Simulation summary

compound, symmetry, case, lab value, theory, remark, result
AlB₃N₄, "Imm2, #44", at 8 GPa, -, DFT-HSE06, -, calculated Eg (direct) 4.488 eV
MgHg₃ZnTe₅, "Imm2, #44", +0.75% biaxial strain in the (100) plane, -, DFT-PBEsol, -, unit-cell edge length a 4.513 Å; lattice parameter b 4.578 Å; cell length c 32.16 Å; ρ 6.645 g/cm^3; mean nearest-neighbor separation 2.765 Å; minimum first-shell distance around Zn 2.668 Å
tetragonal perovskite barium titanate, -, on the lattice of PbTiO3, -, rev-vdW-DF2, doubtful, harmonic mean of the directional hole effective masses 1.206 m_e
TiW, P4/mmm, -, -, DFT-r2SCAN, doubtful, total magnetic moment per atom 0.38 Bohr magnetons per atom
Rb₂WCl₆, "Fm3̄m, #225", at 1 GPa, "Rb2WCl6 (Fm-3m) at ambient pressure: volume 27.42 Å³/atom (293 K, diffraction)", DFT-PBE, -, mean atomic volume 27.4 Å³/atom
PrRh₃C₂, "P6/mmm, #191", -, -, DFT-PBE, doubtful, D(E) averaged from about 0.2 eV below to about 0.2 eV above EF 1.319 states/eV per atom
Si5C, I-4m2, "+2% uniaxial strain along [001], other dimensions held", -, DFT-r2SCAN, -, mean nearest-neighbor separation 2.182 Å; minimum first-shell distance around C 2.062 Å; d_max from C to its first coordination shell 2.062 Å
Hf₆O, "P3̄1c, #163", "+2% biaxial strain in the (0001) plane, other dimensions held", -, DFT-PBEsol, -, D(E) averaged from about 0.4 eV below to about 0.4 eV above EF 0.620 states/eV per atom; energy relative to the unstrained structure 14.66 meV atom⁻¹; mean in-plane normal stress in the tension-positive convention 5.925 GPa